First-principles data

## cubic BaZrO3, -0.8% biaxial strain in the (110) plane
GW (G0W0 from LDA) results
calculated band gap: 4.7 eV
lab value: unstrained BaZrO3 (perovskite, Pm-3m): band gap = 5.0 eV (powder, optical spectroscopy)

## MgZnBi4O12 (magnesium zinc bismuth oxide) in Pm, +1.6% biaxial strain in the (001) plane
HSE03 results
calculated band gap: 0.8 eV

## HgCd7S6Te2 in P3m1, +2% biaxial strain in the (0001) plane
DFT-r2SCAN results
remark: doubtful: so small a gap may close between the k-points
calculated band gap: 0.1 eV

## Mg2TiGeO6 in R3, +1% biaxial strain in the (0001) plane
DFT-PBEsol results
calculated band gap: 3.1 eV

## LaYB6C6 in R3m
revPBE results
calculated band gap: 0.0 eV

## B11 TiCu
rSCAN results
calculated band gap: 0.0 eV

## Ca4P2O in I4/mmm
WC results
calculated band gap: 1.1 eV

## KAg3O2 in P-3m1
DFT-PBEsol results
calculated band gap: 1.2 eV